Q: What does PBEsol give for CaLu2SnO6 (R3)?
A: The ε(0) is 13.

Q: What does optPBE-vdW give for RhCuMo2 (I4/mmm)?
A: The formation enthalpy is 0.1 eV atom⁻¹.

Task: estimate the HSE06 result for La2CN2O2 (P-3m1) (at the lattice parameters of Y2CN2O2).
Answer: calculated bandgap 5.3 eV

Task: estimate the PBEsol result for MnAgO2 (C2/m) (remark: not the ground state).
Answer: mean density of states in a window of roughly ±0.2 eV centred on EF 0.185 states/eV per atom, ⟨vF⟩ 2.180 10⁵ m/s, spin polarisation near the Fermi level 18.98 % and largest local spin magnetic moment μ_spin 3.309 μ_B

Task: estimate the optB88-vdW result for TiSn4S4Se6 (P3m1) ((0001) biaxial strain, ε = +2.25%).
Answer: calculated bandgap 0.2 eV

Task: estimate the r2SCAN result for W2YCsO8 (P-3m1).
Answer: D_calc 4.616 g/cc, average nearest-neighbor distance 1.934 Å, unit-cell edge length a 6.029 Å, cell length c 8.199 Å and avg. NN distance at the Y site (6 neighbors) 2.243 Å

Task: estimate the HSE06 result for In3AlSb3As (Pmm2) (remark: without LO-TO splitting).
Answer: ω_max(Γ) 318 cm⁻¹

Task: estimate the LDA result for AuAs (Cmcm) (at the lattice parameters of AuSb).
Answer: mean density of states in a window of roughly ±0.2 eV centred on EF 0.479 states/eV per atom and ⟨vF⟩ 5.501 10⁵ m/s

Q: What does AM05 give for Bi3GaIn2Cd3S3 (Cm)?
A: The mean density of states in a window of roughly ±0.4 eV centred on EF is 0.091 states/eV per atom.

Q: What does LDA give for ZrSnPtS6 (P3m1)?
A: The calculated bandgap is 0.5 eV.

Q: What does vdW-DF3-opt2 give for Sn (tin) (Cmcm)?
A: The calculated bandgap is 0.0 eV.
Experimentally, Sn (α, Fd-3m) has a band gap of 0.0 eV (0 K).

Task: estimate the B1WC result for NiWO4 (P2/c) (+1.5% biaxial strain in the (010) plane, other dimensions held) (remark: not the ground state).
Answer: largest local spin magnetic moment μ_spin 1.699 μ_B
Experimentally, NiWO4 (P2/c) has an ordered moment of 2.25 μB (for Ni, by neutron diffraction, on a single crystal).

Q: What does optB88-vdW give for Rh3V2Mg (P4/mmm)?
A: The mean density of states in a window of roughly ±0.2 eV centred on EF is 1.161 states/eV per atom, the spin polarisation near the Fermi level is 3.30 % and the largest local spin magnetic moment μ_spin is 0.240 μ_B.

Q: What does HSE06 give for Sc3LaO6 (R3)?
A: The calculated bandgap is 6.1 eV.

Task: estimate the rVV10 result for Sc6S2Se2Te5 (C2/m) (remark: doubtful).
Answer: electron effective mass m* 0.60 m_0

Q: What does SCAN give for In5RhLa (P4/mmm)?
A: The formation enthalpy is -0.6 eV atom⁻¹.

Q: What does r2SCAN+rVV10 give for Bi2Mn2Ba (I4/mmm) (at 1 GPa)?
A: The largest local spin magnetic moment μ_spin is 4.325 μ_B.
In the lab, Bi2Mn2Ba (ThCr2Si2-type, I4/mmm) at ambient pressure shows an ordered moment of 3.83 μB (single crystal, for Mn, 4 K, single-crystal neutron diffraction).

Q: What does PBEsol give for CdLiNaO2 (C2/m) (biaxially strained by +2.25% in the (001) plane, cell otherwise fixed)?
A: The average of the two in-plane principal stresses (tension taken as positive) is 3.468 GPa.

Task: estimate the r2SCAN+rVV10 result for GaSbS2 (P2/c).
Answer: mean density of states in a window of roughly ±0.4 eV centred on EF 0.122 states/eV per atom

Task: estimate the r2SCAN result for MoCu2Br6 (R-3) ((0001) biaxial strain, ε = +2.4%).
Answer: calculated bandgap 0.0 eV

Q: What does PBEsol give for ZnHgMg2Se4 (Pmm2) (remark: doubtful)?
A: The orientationally averaged electronic relative permittivity εr,∞ is 7.051 and the zero-frequency electronic refractive index (directional average) is 2.655.

Q: What does PBEsol give for Mo2InCsO8 (P-3m1) (at the lattice parameters of RbInMo2O8) (remark: without LO-TO splitting)?
A: The ω_max(Γ) is 980 cm⁻¹.

Task: estimate the r2SCAN result for Ga2Ti6C (P4/mmm).
Answer: lowest optical phonon frequency at Γ (imaginary shown as negative) 140.2 cm⁻¹

Task: estimate the LDA result for H4PbNCl3 (R3) (at 8 GPa) (remark: doubtful).
Answer: orientationally averaged electronic relative permittivity εr,∞ 4.259 and zero-frequency electronic refractive index (directional average) 2.064